First-principles data

Crystal, Space group, System, experiment, Functional, Remark, Result
RbClF, I4/mmm, -, -, HSE, -, theoretical min. direct gap 4.814 eV
CuLiRbAs, P21/m, -, -, TASK, -, theoretical min. direct gap 1.327 eV
Cs2SO3, P-3m1, -, -, HSEsol, -, theoretical min. direct gap 5.674 eV
magnesium thiogallate, R3m, -, -, DD-RSH-CAM, -, theoretical min. direct gap 2.014 eV
ZnMg5S4Te2, P3m1, -, -, LDA, -, theoretical min. direct gap 0.541 eV
Pb2Lu2O5, P4/mmm, -, -, GGA-PBEsol, -, theoretical min. direct gap 0.416 eV
silicon dioxide, C2, -, "SiO2 (P42/mnm): optical gap 8.75 eV (single crystal, 290 K, optical absorption threshold)", WC, -, theoretical min. direct gap 6.370 eV
digallium pentatelluride, I4/m, -, "Ga2Te5 (I4/m): smallest direct gap 1.36 eV (film, optical absorption corrected for scattering)", mBJ, -, theoretical min. direct gap 1.514 eV
CdHg2ZnS4, P3m1, -, -, HSE, -, theoretical min. direct gap 1.143 eV; harmonic mean of the directional hole effective masses 0.319 m_e
Pb3MgSe2Te2, Cmm2, -, -, evGW0@r²SCAN, -, theoretical min. direct gap 1.149 eV
NiAs-type MgTe, P63/mmc, "+4.5% biaxial strain in the (0001) plane, other dimensions held", unstrained MgTe (F-43m): band gap 3.6 eV, HSE, -, theoretical min. direct gap 1.771 eV; harmonic mean of the directional hole effective masses 0.277 m_e; energy difference ΔE with respect to the unstrained lattice 37.16 meV atom⁻¹; mean in-plane normal stress in the tension-positive convention 4.603 GPa
beta′-molybdic oxide, -, pressure: 4.5 GPa, "MoO3 (orthorhombic alpha-MoO3, Pnma): smallest direct gap 3.2 eV (nanostructure, diffuse reflectance spectroscopy)", HSE12, -, theoretical min. direct gap 3.541 eV
C7H5BrTe2, P21, -, -, LDA, -, theoretical min. direct gap 0.491 eV
germanium-III, -, under biaxial strain of +1% in the (001) plane, -, r²SCANh, -, theoretical min. direct gap 1.042 eV
HfGaNaTe4, Cm, -, -, LAK, -, theoretical min. direct gap 0.709 eV
SnGe5SeTe5, Cm, +3% uniaxial strain along [001], -, HSE, "doubtful: the cells may differ in a second way, such as a distortion that only some of them made, so their differences needn't come from the stated change", theoretical min. direct gap 0.856 eV
K4CuAgSbBi, Cm, -, -, GLLB-SC, -, theoretical min. direct gap 2.628 eV
Cs2Cu2ZrTe4, C222, -, -, revM11, -, theoretical min. direct gap 6.760 eV
PbGe4S2Te3, Cm, -, -, GGA-PBEsol, -, theoretical min. direct gap 0.314 eV
lead chlorobromide, Cmmm, -, -, GW (G0W0 from PBE), -, theoretical min. direct gap 4.090 eV
C12H12N2Te2, P-1, pressure: 6 GPa, -, LDA, -, theoretical min. direct gap 0.940 eV
ordered GeS1.5Se0.5, -, free-standing 2D crystal, -, HSEsol, -, theoretical min. direct gap 1.007 eV
AlCa2NS2, Cmc21, -, -, GW (G0W0 from r²SCAN), -, theoretical min. direct gap 4.774 eV
C6H10Cl4N4Sn, P-1, -, -, optB88-vdW, -, theoretical min. direct gap 1.614 eV
Ca2OSe, P4/nmm, -, -, MS1, -, theoretical min. direct gap 3.067 eV
H8NC3Cl, P21/c, "ε = +2.4% along [010], all other strain components zero", -, r²SCAN+D3(BJ)-ATM, -, theoretical min. direct gap 6.248 eV
GaCuSi2O6, R3, pressure: 10 GPa, -, HSE, -, theoretical min. direct gap 3.137 eV
PS3F, Pc, under biaxial strain of +2.4% in the (100) plane, -, rev-vdW-DF2, -, theoretical min. direct gap 1.994 eV
Li3SO4F, P-43m, -, -, B3LYP, -, theoretical min. direct gap 9.521 eV
AgBaPS4, I-4, -, -, MGGAC, -, theoretical min. direct gap 3.149 eV
CdPbF4, P4/mmm, pressure: 10 GPa, -, GGA-PBEsol, -, theoretical min. direct gap 3.706 eV
Bi2CdS4, R-3m, -, -, HSE06+D3, -, theoretical min. direct gap 1.673 eV; harmonic mean of the directional hole effective masses 1.370 m_e